Computed values

[PBE+U] hexagonal Tb2Gd3Hg3 in P63/mcm, no. 193: formation energy = -0.34 eV/atom
[WC] tetragonal YTaO4 in I-4m2, no. 119 (remark: doubtful: it includes the strain energy of another functional's geometry): formation energy = -3.25 eV/atom; vs experimental value: YTaO4 (M' monoclinic, P2/c): formation enthalpy -2067 kJ/mol (powder, 298 K, oxide melt solution calorimetry with literature oxide enthalpies)
[PET-OMat-S (machine-learned potential)] orthorhombic ordered Al0.8In0.2N in Immm, no. 71: formation energy = -0.84 eV/atom
[DFT (r2SCAN)] ScGe2SbTe5 in P3m1 (remark: doubtful: it includes the strain energy of another functional's geometry): formation energy = -0.43 eV/atom
[DFT (PBEsol)] trigonal TlGaPAs in P3m1, no. 156: formation energy = 0.00 eV/atom
[DFT (LDA)] ScGa2AlO6 in R3 (remark: doubtful: it includes the strain energy of another functional's geometry): formation energy = -2.84 eV/atom
[DFT (PBEsol)] stannite Cu2HgSiTe4 in I-42m, no. 121: formation energy = -0.06 eV/atom
[DFT (PBEsol)] rhombohedral Cs3RbClI3 in R-3m, no. 166: formation energy = -1.74 eV/atom
[PBEsol+D3(BJ)] MgGeN2 in P3m1: formation energy = -0.66 eV/atom
[PET-MAD-S 1.6 (machine-learned potential)] ReSeTe in Pm (remark: doubtful: it includes the strain energy of another functional's geometry): formation energy = -0.14 eV/atom
[DFT (PBE)] triclinic Al3GaB2N6 in P1, no. 1 (remark: doubtful: it includes the strain energy of another functional's geometry): formation energy = -1.06 eV/atom
[DFT (LDA)] tetragonal Cr2Fe2C in P4/mmm, no. 123 (remark: doubtful: it includes the strain energy of another functional's geometry): formation energy = 0.17 eV/atom